Simulation summary

[PBEsol] monoclinic hafnia(010) surface, 5.2 Å slab (remark: doubtful: the cell's symmetry or starting geometry may have kept it from a lower structure): electron affinity = 1.81 eV [experimental value: HfO2 (phase not stated): electron affinity = 2.5 eV]
[r2SCAN+rVV10] SnCu, (10-10) thin film, approx. thickness 11 Å, Bi instead of the outermost Sn: computed band gap = 0.00 eV
[LDA] SnSi2CGe2(010) surface (space group Cm), 7.4 Å slab: ionization potential = 4.71 eV
[r2SCAN] GaBP2 (space group R3m), (11-20) surface, 3.5 Å film: mean distance to the nearest neighbour = 1.975 Å, distance between the film's outermost nuclei = 2.478 Å, shortest distance between two atoms = 1.855 Å
[PBE] TiMo5(101) surface (space group P4/mmm), 9.0 Å slab: surface energy = 3.01 J/m²
[r2SCAN] face-centered cubic iridium, neutral interstitial C, 27-atom host supercell: density of states within about 0.4 eV of the Fermi level = 0.872 states/eV per atom
[MACE-MPA-0 (machine-learned potential)] SrCaCd4Sb4 (space group C2/m): volume = 30.6 Å³ per atom
[r2SCAN] In5P3As2(11-20) surface (space group R3m), 4.3 Å slab: ionization potential = 5.51 eV
[PBE0] Ga4AlSb5(11-20) surface (space group R3m), 4.3 Å slab: computed band gap = 2.28 eV [experimental value: Al0.2Ga0.8Sb (alloy, F-43m): band gap = 0.94 eV (300 K, cast ingot, p-type 8.6e17 to 2.8e18 cm-3, optical)]
[PBEsol] In4AlSb5 (space group R3m) (remark: without LO-TO splitting): top optical phonon = 306 cm⁻¹
[HSE06] rock-salt cesium chloride(001) surface (space group Fm-3m), 6.9 Å slab: computed smallest direct gap = 5.797 eV [experimental value: bulk CsCl (Pm-3m): band gap = 8.0 eV]
[HSE06] SnGeBi4Te8 (space group C2/m), sheet, 2 layers: ionization potential = 5.25 eV
[HSE06] CrTaO4 (space group I41md), (110) surface, 4.6 Å film: computed band gap = 3.63 eV [experimental value: bulk CrTaO4 (alloy, P42/mnm): band gap = 2.82 eV (UV-vis diffuse reflectance)]
[PW91] greenockite (cadmium sulphide), (11-20) surface, 10.5 Å slab (remark: doubtful: it includes the strain energy of another functional's geometry): surface energy = 0.33 J/m²
[PET-OMAD-S (machine-learned potential)] PdPt3As8 (space group R-3): energy of formation = -0.48 eV per atom
[PBEsol] RuB2 (space group Pmmn), Pd substituting for Ru, 1 in 16: lattice constant a = 2.855 Å, lattice constant b = 4.632 Å, lattice constant c = 4.028 Å, mean distance from the doped site to its 8 nearest neighbours = 2.224 Å, change in volume per atom = 0.457 %